DFT results

According to DFT-r2SCAN, C1 F1 O3 Rb3 in R3̄c has a volume of 18.7 Å³ per atom. In experiments on C1 F1 O3 Rb3 (R-3c), the volume is 18.92 Å³/atom (diffraction).